ytterbium (Im$\bar{3}$m)
functional: DFT-PBE
remark: doubtful
volume: 33.6 Å³/atom
lab value: Yb (Fm-3m): volume = 41.28 Å³/atom (diffraction)

CaGeH$_2$O$_4$ (I$\bar{4}$2d), under an applied pressure of 6 GPa
functional: mBJ
mean electron mass: 0.55 m_e

InO$_3$Sc (Pm$\bar{3}$m)
functional: DFT-PBE
remark: without LO-TO splitting
top optical phonon: 644 cm-1

4H-silicon carbide, (0001)-plane biaxial strain: +0.5%
functional: DFT-PBE
strain normal to the (0001) plane: -0.093 %